formula & symmetry & case & functional & remark & result & observed \\
\hline
beta-tungsten diphosphide & - & (001) in-plane biaxial strain of +1.2% & PET-MAD-S 1.6 (machine-learned potential) & - & strain-induced change in total energy 4.815 meV per atom; half-trace of the in-plane stress tensor (compression negative) 4.267 GPa & - \\
CuAu-I ordered In$_{0.5}$Ga$_{0.5}$As & P$\bar{4}$m2 & - & revTPSS & - & volume 26 Å3/atom & - \\
Zr$_{3}$GeO$_{8}$ & P$\bar{4}$3m & - & DFT-PBEsol & - & incompressibility 234 GPa & - \\
NiPtFe$_{6}$ & P4/mmm & - & PET-OMat-S (machine-learned potential) & doubtful: it relaxed to a cell whose proportions differ from the given one's by over 8% & volume 12 Å3/atom & - \\
GaVC₂ & R3m, rhombohedral & - & PET-OMat-S (machine-learned potential) & - & isotropic shear modulus μ (Hill approximation) 49.45 GPa; aggregate Young's modulus Y (VRH) 134.1 GPa; C$_{11}$ 252.3 GPa; C$_{12}$ 131.7 GPa; C$_{13}$ 102.4 GPa; C$_{33}$ 225.2 GPa & - \\
WSSe & Cm & (100) in-plane biaxial strain of -0.8% & PBE+D3(BJ) & - & computed E$_{g}$^dir 1.298 eV & WSSe (alloy, P63/mmc): optical gap = 1.77 eV (1 layer, micro-photoluminescence peak) \\
Heusler TiRu2Al & Fm-3m & - & RPBE & - & C$_{44}$ 93.27 GPa; ν$_{H}$ 0.297; aggregate compressional wave velocity V$_{P}$ 6.313 km s⁻¹; polycrystalline transverse sound velocity 3.391 km s⁻¹; elastic-constant Debye temperature T$_{D}$ 463.5 K & - \\
TiTaO4 & P-4m2 & on the lattice of ScTaO4 & DFT-PBE & - & N(E) within ~0.2 eV of E$_{F}$ 0.688 states/eV per atom; degree of spin polarisation around E$_{F}$ 84.87 %; maximum local spin moment 0.702 Bohr magnetons & - \\
RhRu & C2/m & - & DFT-PBE & - & volume 14 Å3/atom & - \\
NbW$_{3}$S$_{8}$ & P$\bar{6}$m2 & - & DFT-r2SCAN & doubtful: it includes the strain energy of another functional's geometry & heat of formation -1.0 eV per atom & - \\
β-lithium antimonide & - & - & DFT-PBE & - & volume 18 Å3/atom & volume = 17.75 Å³/atom (diffraction) \\
Mn$_{3}$RuS$_{8}$ & R$\bar{3}$ & - & DFT-PBEsol & - & volume 14 Å3/atom & - \\
VSnS2Se2 & P3m1 & +1.6% biaxial strain in the (0001) plane & PBE+D3(BJ) & - & magnetization M 0.2 μB per atom & - \\
CuMgPI & P4/mmm & - & DFT-PBE & - & volume 21 Å3/atom & - \\
AgLi$_{3}$ & Fm$\bar{3}$m & - & PBE+SOC & - & N(E) within ~0.2 eV of E$_{F}$ 0.363 states/eV per atom; average v$_{F}$ 7.403 10⁵ m/s & - \\
half-Heusler zirconium nickel tin & - & - & PET-MAD-S 1.6 (machine-learned potential) & - & lowest optical-branch frequency at the BZ center (negative for an imaginary mode) 195.1 cm⁻¹ & - \\
Cu$_{3}$Mg & Cmmm & - & DFT-PBE & - & N(E) within ~0.2 eV of E$_{F}$ 0.301 states/eV per atom; average v$_{F}$ 9.430 10⁵ m/s & - \\
AlNbO4 & P-4m2 & - & LAK & doubtful & hole effective mass (harmonic mean over directions) 1.199 m_0 & - \\
W$_{3}$GeSi$_{5}$ & Cm & - & SevenNet-l3i5 (machine-learned potential) & - & heat of formation -0.3 eV per atom & - \\
HgZn3Se2Te2 & Pm & - & MACE-MPA-0 (machine-learned potential) & - & lowest optical-branch frequency at the BZ center (negative for an imaginary mode) 31.42 cm⁻¹ & - \\
CoRuSi4 & P4/mmm & - & AM05 & - & DOS(E$_{F}$) 0.413 states/eV per atom & - \\
WMoCaSrO$_{8}$ & I$\bar{4}$ & - & DFT-PBEsol & doubtful & effective mass of electrons 2.80 m_0 & - \\
Ti$_{4}$LaCa$_{2}$NaO$_{12}$ & P$\bar{4}$2m & - & rev-vdW-DF2 & - & hole effective mass (harmonic mean over directions) 1.847 m_0 & - \\
Pd$_{3}$CoSi$_{8}$ & Pmmm & - & MACE-MPA-0 (machine-learned potential) & - & heat of formation -0.2 eV per atom & - \\